GaAl2BP4 (space group R3m), -2.4% biaxial strain in the (0001) plane by M05-2X => calculated lowest direct bandgap 4.344 eV
AuCu4Hf (space group F-43m, no. 216), in the HfNi4Au lattice by DFT-PBEsol => density of states within about 0.2 eV of the Fermi energy 0.523 states/eV per atom, orientationally averaged unscreened plasma frequency 4.448 eV, product of resistivity and electron mean free path, averaged over directions 10.25 10⁻¹⁶ Ω m²
BiBrCa2 (space group R-3m, no. 166), under uniaxial strain of +2% in the [0001] direction, other dimensions fixed by DFT (LDA) => calculated lowest direct bandgap 0.498 eV
Ti2CN4 (space group P-3m1) by DFT-PBEsol => frequency of the lowest Γ-point optical mode (negative values denote imaginary frequencies) 165.0 1/cm, one-third of the trace of the high-frequency dielectric tensor 10.36, long-wavelength index of refraction (isotropic average) 3.219
MgSe (space group R3m), -0.8% uniaxial strain along [1-100] by DFT-r2SCAN (remark: doubtful: differences from other cells or methods may come from unequal k-meshes, smearings or other settings; without LO-TO splitting) => highest phonon wavenumber at q = 0 (without LO–TO splitting) 314 1/cm
BaGe2MgPt (space group I-4m2, no. 119) by DFT-PBEsol => calculated energy band gap 0.00 eV
Ca3N2OZn (space group P4/mmm, no. 123) by r2SCANh => calculated energy band gap 1.45 eV
TiNb2CN2 (space group I4mm) by DFT-HSE06 => density of states within about 0.2 eV of the Fermi energy 0.312 states/eV per atom
AgAlSe2 (space group P-4m2, no. 115) by HISS => average volume per atom 24.5 A^3/atom; vs lab value: AgAlSe2 (I-42d): volume = 23.83 Å³/atom (diffraction)
CLu2S (space group P63/mmc, no. 194) by DFT-HSE06 => elastic stiffness c44 81.42 GPa, ν_VRH 0.198, longitudinal sound speed in the polycrystalline material 5.068 km s⁻¹, transverse wave speed c_T in a polycrystalline solid 3.109 km s⁻¹, Debye characteristic temperature from elastic data 392.0 K
Ba2Pd2SeTe (space group C2/m, no. 12) by DFT-r2SCAN => mean interatomic distance between tellurium and its 3 nearest neighbouring atoms 2.715 angstrom, mean interatomic distance between selenium and its 3 nearest neighbouring atoms 2.634 angstrom
Ni2Sc3Zn (space group P4/mmm, no. 123) by DFT (LDA) => average volume per atom 15.6 A^3/atom
CrF5Rb2 (space group P4/mmm, no. 123), (001) in-plane biaxial strain of +3% by PET-OMat-S+D3(BJ) (machine-learned potential) => average volume per atom 20.4 A^3/atom; vs lab value: unstrained CrF5Rb2 (Pnma): volume = 16.11 Å³/atom (diffraction)
Hf3TaO (space group Pm-3m) by AM05 => density of states within about 0.2 eV of the Fermi energy 0.519 states/eV per atom
AlGaO4Zn (space group R3m, no. 160) by DFT-PBEsol => frequency of the lowest Γ-point optical mode (negative values denote imaginary frequencies) 103.6 1/cm, one-third of the trace of the high-frequency dielectric tensor 4.000, long-wavelength index of refraction (isotropic average) 2.000, linear birefringence (e-ray index minus o-ray index) 0.036
Ag2BaMgO8V2 (space group P-3, no. 147) by PET-OMAD-S (machine-learned potential) => bulk modulus B 90 GPa
GeIrPt (space group F-43m, no. 216) by optB86b-vdW => formation energy -0.22 eV/atom
AlTaV (space group Imma, no. 74) by DFT-PBEsol => density of states within about 0.4 eV of the Fermi energy 0.836 states/eV per atom, maximum phonon frequency at Γ (simulation cell) 530.8 1/cm
FeMnSnTa (space group F-43m, no. 216) by DFT-HSE06 => bulk modulus B 235 GPa
GeRu5 (space group P2/m, no. 10), uniaxial strain ε = -1% along [010] by DFT (LDA) => density of states within about 0.2 eV of the Fermi energy 1.089 states/eV per atom
C3Ge3Si2 (space group Fmm2, no. 42) by TASK => calculated energy band gap 0.67 eV
Ba2LaNbO6 (space group I4/m, no. 87) by DFT-r2SCAN => average volume per atom 16.1 A^3/atom; vs lab value: Ba2LaNbO6 (C2/m): volume = 15.61 Å³/atom (300 K, diffraction)
TiMo3 (space group P4/mmm) by r2SCAN+D3(BJ)-ATM => formation energy -0.09 eV/atom
LiGaSnS4 (space group I-4) by DFT-r2SCAN => calculated lowest direct bandgap 2.750 eV
CdHg4S4Se (space group R3m, no. 160) by DFT-r2SCAN => average volume per atom 26.6 A^3/atom
HfNbPd (space group P4/nmm, no. 129) by DFT-PBEsol => density of states within about 0.2 eV of the Fermi energy 0.733 states/eV per atom, Hill-averaged shear modulus G_H 56.63 GPa, Young's modulus (Voigt–Reuss–Hill average) 152.1 GPa, elastic stiffness c11 225.5 GPa, elastic stiffness c12 120.7 GPa, elastic stiffness c13 125.0 GPa
AsNbSi (space group P4/nmm, no. 129), in the NbSiSb lattice by DFT-HSE06 => calculated energy band gap 0.00 eV; vs lab value: unstrained AsNbSi (P4/nmm): band gap = 0 eV (a metal, no gap)
LaSc2Si3 (space group P4/mmm) by DFT-r2SCAN => density ρ 4.317 g/cm3, mean nearest-neighbour (NN) spacing 2.747 angstrom, lattice parameter a 3.622 angstrom, c-axis lattice parameter 9.178 angstrom, avg. 1NN shell distance (Si site) 3.143 angstrom
RhRuSnZn (space group F-43m, no. 216) by MACE-MPA-0 (machine-learned potential) => longitudinal sound speed in the polycrystalline material 5.088 km s⁻¹, transverse wave speed c_T in a polycrystalline solid 2.665 km s⁻¹, Debye characteristic temperature from elastic data 357.5 K
Al3P2As (space group P-4m2), at 3 GPa by DFT-r2SCAN => ΔV/V -3.208 %
O3Sr2Zn (space group Immm, no. 71) by DFT-HSE06 => calculated lowest direct bandgap 2.506 eV
Zr2Co (space group I4/mcm) by DFT-HSE06 => average volume per atom 18.3 A^3/atom; vs lab value: volume = 18.62 Å³/atom (diffraction)